GaNi2S3 (#119) by r2SCAN → atomic volume 17.3 Å^3/atom
Fe2Ba2OS2F2 (#139) by r2SCAN → atomic volume 18.0 Å^3/atom; vs experiment: volume = 18.03 Å³/atom (diffraction)
RuIn8Si7O28 (#8) by B3LYP → atomic volume 12.5 Å^3/atom
Ag3SrSb2 (#12) by r2SCAN → atomic volume 24.9 Å^3/atom
V24Sr11RaO72 (#6) by r2SCAN → atomic volume 12.6 Å^3/atom
GaCsP (#71) by r2SCAN+rVV10 → atomic volume 32.1 Å^3/atom
TaRaS3 (#194) by r2SCAN+rVV10 → atomic volume 24.1 Å^3/atom
TmPd15In4 (P4/mmm) by r2SCAN → atomic volume 16.2 Å^3/atom
IrPtCa2O6 (#12) by r2SCAN → atomic volume 11.4 Å^3/atom
Ca2Pt2Pb (Fdd2) by r2SCAN → atomic volume 23.4 Å^3/atom
In16Sc15LaO48 (#146) by r2SCANh → atomic volume 12.3 Å^3/atom
Ti4AlC2 (Cmcm) by r2SCAN → atomic volume 13.2 Å^3/atom